{"formula": "Ag3InGa2S6", "sg": "C2/m", "xc": "r2SCAN+D3(BJ)-ATM", "remark": "doubtful", "hole mass (harmonic mean over directions) [m_e]": 0.613}
{"formula": "Ca3Cu2", "sg": "Immm", "xc": "GGA-PBEsol", "energy of formation [eV per atom]": -0.03}
{"formula": "orthorhombic IrPt2Fe", "sg": "No. 47", "xc": "r²SCAN", "remark": "not the ground state", "net moment [μB per atom]": 1.04}
{"formula": "tetragonal Cs2PbI2At2", "sg": "No. 139", "case": "at p = 1.5 GPa", "xc": "r2SCAN+SOC", "theoretical smallest direct gap [eV]": 0.992}
{"formula": "Sc2Te3", "sg": "P21/m", "xc": "B3PW91", "theoretical band gap [eV]": 1.39}
{"formula": "tetragonal Sc2HfCu", "sg": "No. 123", "case": "uniaxial strain ε = -0.5% along [001]", "xc": "MACE-MPA-0 (machine-learned potential)", "volume [Å³ per atom]": 19.9}
{"formula": "tetragonal SrAl2Te4", "sg": "No. 97", "xc": "HSE", "theoretical band gap [eV]": 2.21}
{"formula": "GeSeSO8", "sg": "Cm", "xc": "r2SCAN+rVV10", "remark": "doubtful", "hole mass (harmonic mean over directions) [m_e]": 3.754}
{"formula": "monoclinic TaNb3As2P2", "sg": "No. 8", "xc": "N12", "remark": "without LO-TO splitting", "top optical phonon [cm⁻¹]": 423}
{"formula": "tetragonal SrCa2LiN", "sg": "No. 123", "case": "same cell size and shape as SrCa2AgN", "xc": "r²SCAN", "density of states within about 0.2 eV of the Fermi level [states/eV per atom]": 0.646, "Drude plasma energy (mean over directions) [eV]": 3.496, "Drude plasma energy (in the basal plane) [eV]": 3.439, "Drude plasma energy (along c) [eV]": 3.607, "resistivity times mean free path, ρλ (mean over directions) [10⁻¹⁶ Ω m²]": 17.32, "resistivity times mean free path, ρλ (in the basal plane) [10⁻¹⁶ Ω m²]": 18.12}
{"formula": "Mg6Se2TeS3", "sg": "P1", "xc": "HSE", "theoretical smallest direct gap [eV]": 3.492}
{"formula": "C16 Zr2Ni", "sg": "I4/mcm", "measured": "formation enthalpy -112 kJ/mol (powder, calorimetry)", "xc": "GGA-PBEsol", "energy of formation [eV per atom]": -0.35}